Calculated properties

compound, symmetry, system, lab value, method, remark, result
CuSnO₂, "C2/m, monoclinic", -, -, HSE12, -, largest single-site spin moment (m_max) 0.742 Bohr magnetons
BaRhSO₆, "P312, trigonal", -, -, HSEsol, -, largest single-site spin moment (m_max) 0.478 Bohr magnetons
cubic SrVO₃, "Pm3̄m, cubic", uniaxially strained by +1.5% along [110], -, DFT-PBEsol, doubtful, largest single-site spin moment (m_max) 0.255 Bohr magnetons
TiCrIrZn, F-43m, spins up-up-down-down, -, OFR2, -, largest single-site spin moment (m_max) 2.729 Bohr magnetons; magnetic energy difference ΔE vs. the FM-start calculation 189.5 meV per Cr atom
UGeSe, I4/mmm, +0.5% uniaxial strain along [001], "unstrained UGeSe (UGeTe type, I4/mmm): ordered moment 0.3 μB (for U)", HISS, -, largest single-site spin moment (m_max) 2.313 Bohr magnetons
Rb2MgMnF6, P4/mmm, "+1.5% biaxial strain in the (001) plane, other dimensions held", -, LDA+U, not the ground state, largest single-site spin moment (m_max) 4.551 Bohr magnetons
chromium silicon tritelluride, "R3̄, rhombohedral", -, "ordered moment 2.8 μB (rhombohedral van der Waals layered, single crystal, for Cr, 2 K, isothermal magnetization)", PBE0, -, largest single-site spin moment (m_max) 3.439 Bohr magnetons
FeGaI6, Cm, at 0.5 GPa, -, r2SCAN+D3(BJ), -, largest single-site spin moment (m_max) 3.679 Bohr magnetons
UGa, "Cmmm, orthorhombic", Cmmm starting structure, -, DFT (LDA), doubtful, largest single-site spin moment (m_max) 0.806 Bohr magnetons
CuFeCoSnGe, Pmma, spins up-down-up-down, -, hybrid DFT (HSE06), -, largest single-site spin moment (m_max) 2.696 Bohr magnetons
Rb₂LiNiF₆, "Fm3̄m, cubic", FM spin arrangement, -, DFT-PBEsol, -, largest single-site spin moment (m_max) 0.791 Bohr magnetons
MnCo2InN, P4/mmm, "+1.6% uniaxial strain along [001], other dimensions held", -, hybrid DFT (HSE06), -, largest single-site spin moment (m_max) 3.688 Bohr magnetons
CrSiO₃, "Pmma, orthorhombic", magnetic ordering: UUD, -, rev-vdW-DF2, -, largest single-site spin moment (m_max) 3.535 Bohr magnetons; magnetic energy difference ΔE vs. the FM-start calculation -82.51 meV per Cr atom
Ca2MnCl6, R-3, -, -, PBEsol+U+SOC, -, largest single-site spin moment (m_max) 4.618 Bohr magnetons; largest absolute orbital contribution to an atom's magnetic moment 0.001 Bohr magnetons
BaYb₂NiO₅, "Immm, orthorhombic", "ε = +1.5% along [001], all other strain components zero", -, HLE17, 4f moments left out, largest single-site spin moment (m_max) 1.575 Bohr magnetons
C₁₀H₂₄Cu₂N₄O₈, "P1̄, triclinic", -, -, HSE12s, not the ground state, largest single-site spin moment (m_max) 0.788 Bohr magnetons
CuFe₂IO₆, "R3, rhombohedral", -, -, hybrid DFT (HSE06), not the ground state, largest single-site spin moment (m_max) 4.178 Bohr magnetons
CaCu₃O₄, "Cmmm, orthorhombic", uniaxially strained by -1.5% along [010], -, DFT (r2SCAN), -, largest single-site spin moment (m_max) 0.571 Bohr magnetons; strain energy 2.803 meV atom⁻¹; tension-positive uniaxial stress -4.987 GPa
Cu₂NiSnO₄, "P2/m, monoclinic", parallel spin alignment, -, hybrid DFT (HSE06), -, largest single-site spin moment (m_max) 1.702 Bohr magnetons
K₂MnFeC₆N₆, "Fm3̄m, cubic", -, -, mBEEF, -, largest single-site spin moment (m_max) 4.531 Bohr magnetons
Sr₂LuFeO₆, "Fm3̄m, cubic", (001)-plane biaxial strain: -1%, -, DFT-PBEsol, not the ground state, largest single-site spin moment (m_max) 2.325 Bohr magnetons; strain energy 3.007 meV atom⁻¹; average in-plane stress (tensile positive) -3.613 GPa
CrIr₅, "Cmmm, orthorhombic", magnetic ordering: UUD, -, DFT-PBEsol, doubtful, largest single-site spin moment (m_max) 0.027 Bohr magnetons
NiCr2SnO6, R3, +1.5% biaxial strain in the (11-20) plane, -, DFT (r2SCAN), -, largest single-site spin moment (m_max) 2.914 Bohr magnetons; strain energy 4.636 meV atom⁻¹; average in-plane stress (tensile positive) 4.978 GPa
CrCdO₆I, "P3̄1c, trigonal", FM spin arrangement, -, DFT (r2SCAN), -, largest single-site spin moment (m_max) 2.804 Bohr magnetons